According to GW (G₀W₀@r2SCAN), wurtzite-stannite Li2CdGeS4 (start: r²SCAN) has a calculated band gap of 4.24 eV. In the lab, it shows an optical gap of 3.1 eV (at an unstated temperature, by diffuse reflectance).

At the r2SCAN level, CsC8 (space group No. 191) shows a calculated band gap of 0.00 eV. When CsC8 (phase not stated) is measured, the band gap is 0 eV (a metal, no gap).

At the HSE06 level, SrAu2Se2 (space group No. 141) shows a calculated band gap of 2.40 eV.

According to r2SCAN, Cu15ZnAl4 (space group No. 123) has a calculated band gap of 0.00 eV.

According to HSE06, TmCuW2O8 (space group No. 13) (remark: 4f levels left out) has a calculated band gap of 2.04 eV.

At the HSE06 level, Na2AgGdBr6 (space group No. 148) shows a calculated band gap of 4.32 eV.

According to HSE06, Mg3V2O8 (space group Cmce) has a calculated band gap of 4.96 eV. In experiments on it, the optical gap is 3.85 eV (fundamental absorption boundary, optical absorption).

According to r2SCAN+rVV10, Zr5SiSb3 (space group No. 193) has a calculated band gap of 0.00 eV.